DFT results

- TaRuCo2 in P4/mmm: DFT-LDA lowest optical phonon frequency at Γ (imaginary shown as negative) 142.8 1/cm
- ordered LiBr0.75Cl0.25 in Pm-3m: DFT (PBEsol) atomic volume 19.0 Å³ per atom
- KLaSnNbO6 in F-43m, pressurized to 2.5 GPa: DFT (PBEsol) unit cell dimension a 8.023 Å, theoretical density 6.245 g cm⁻³, mean nearest-neighbour distance 2.163 Å, mean distance d_avg of the 6 nearest atoms from the Sn site 2.021 Å
- Sr2Mn2CuO5 in C2/m: PBE+U magnetic moment per atom 0.00 μB per atom
- IrNiCu2Al4 in Pmmm: DFT (PBE) formation energy -0.49 eV per atom
- fcc copper: DFT (PBEsol) electronic DOS in a window of about ±0.2 eV centered on the Fermi energy 0.296 states/eV per atom, average Fermi velocity 10.96 10⁵ m/s, G_H 58.58 GPa, modulus of elasticity (Hill average) 157.1 GPa, elastic stiffness coefficient c11 204.4 GPa, elastic stiffness coefficient c12 144.6 GPa [experiment: shear modulus 44 GPa (approximate value), Young's modulus 125 GPa (fcc), C11 168.4 GPa (cubic, single crystal, 298 K), C12 122.1 GPa (single crystal, 298 K)]
- TiNiAl2 in I4/mmm, +3% uniaxial strain parallel to [001]: DFT (PBEsol) magnetic moment per atom 0.00 μB per atom
- ordered PbHf0.5Ti0.5O3 in I4/m, +1.6% isotropic strain within the (001) plane: PET-MAD-S 1.6+D3(BJ) (machine-learned potential) E(ε) − E(0) 5.917 meV per atom, avg. in-plane stress (+ = tension) 4.506 GPa
- Ba2TiTaO6 in P4/mmm: DFT (PBE) lowest optical phonon frequency at Γ (imaginary shown as negative) 94.13 1/cm
- Ti2MoAlC2 in P6_3mc, -2% isotropic strain within the (11-20) plane: DFT (PBE) atomic volume 12.1 Å³ per atom
- MoSeTe in P-3m1: GW (G₀W₀@PBE) (remark: doubtful) theoretical bandgap energy 0.74 eV
- VTa3Si4 in Pmmm: DFT (PBE) electronic DOS in a window of about ±0.2 eV centered on the Fermi energy 0.449 states/eV per atom
- GaAl2PAs2 in P3m1, -0.75% uniaxial strain parallel to [0001]: DFT (PBE) atomic volume 22.5 Å³ per atom
- rubidium lanthanum tantalate in P4/mmm, +1% isotropic strain within the (110) plane: r2SCAN meta-GGA (110) out-of-plane strain -0.583 %
- MoZrS4 in Cmmm: r2SCAN meta-GGA formation energy -1.03 eV per atom
- ordered CaS0.5Se0.5 in P-6m2: r2SCAN meta-GGA (remark: without LO-TO splitting) maximum zone-center phonon frequency (no LO-TO splitting) 231 1/cm
- AuInSn2 in P-3m1: DFT (PBE) lowest optical phonon frequency at Γ (imaginary shown as negative) 50.88 1/cm
- Li2CaCoF7 in Ima2: PBE+U largest single-site spin moment (m_max) 3.270 Bohr magnetons
- Mo2IrCo in P3m1: DFT-LDA magnetic moment per atom 0.15 μB per atom
- VNbCN in P3m1, +3% isotropic strain within the (11-20) plane: PW91 electronic DOS in a window of about ±0.2 eV centered on the Fermi energy 0.534 states/eV per atom, average Fermi velocity 3.235 10⁵ m/s
- TaNbC2 in P-6, +3% biaxial strain in the (0001) plane, other dimensions held: DFT-LDA electronic DOS in a window of about ±0.4 eV centered on the Fermi energy 0.550 states/eV per atom, E(ε) − E(0) 32.76 meV per atom, avg. in-plane stress (+ = tension) 14.23 GPa
- Ga2SeS, sheet: r2SCAN meta-GGA (remark: doubtful) E_vac − E_VBM 6.34 eV
- titanium orthosilicate in F-43m, -0.75% isotropic strain within the (001) plane: LAK theoretical bandgap energy 4.63 eV
- TaNbRu5Pt in Pmm2, -3% equibiaxial strain in (001), other strain components zero: MACE-MPA-0 (machine-learned potential) E(ε) − E(0) 57.58 meV per atom, avg. in-plane stress (+ = tension) -22.07 GPa
- VAlB4 in Pmmm, same cell size and shape as TaAlB4: WC theoretical bandgap energy 0.00 eV
- ordered Sn0.2Si0.3Ge0.5 in I-4m2: MS2 electron effective mass 0.23 m_e
- ordered Ta0.5Nb0.5P in Imm2, sheared by +4.5% between the [010] and [001] axes: DFT (PBE) mean nearest-neighbour distance 2.518 Å, minimum first-shell coordination distance d_min of Ta 2.502 Å, maximum first-shell Ta–neighbour separation r_max 2.573 Å
- MnP-type nickel monosilicide: DFT (PBEsol) unit cell dimension a 5.117 Å, lattice constant b 3.352 Å, cell length c 5.506 Å, theoretical density 6.102 g cm⁻³, mean nearest-neighbour distance 2.265 Å [experiment: a = 5.18, b = 3.34, c = 5.62 Å (diffraction, on the paper's own axes), density 5.86 g/cm³ (B31 (MnP type))]
- rhombohedral tungsten(IV) sulfide: PBE+D3(BJ) electron effective mass 0.53 m_e
- MoVC2 in R-3m: PET-OMat-S (machine-learned potential) (remark: without LO-TO splitting) maximum zone-center phonon frequency (no LO-TO splitting) 673 1/cm
- SrYCo4C4 in F222, -3% isotropic strain within the (001) plane: PET-OMat-S (machine-learned potential) atomic volume 11.3 Å³ per atom
- scandium orthotantalate in P-4m2: PBE0 theoretical lowest direct band-gap energy E_dir 5.169 eV